Cs5SiP3 (Pnma): theory against experiment

Volume: measured: 36.51 Å³/atom (diffraction) | calculated: r2SCAN+rVV10 35.77 Å³/atom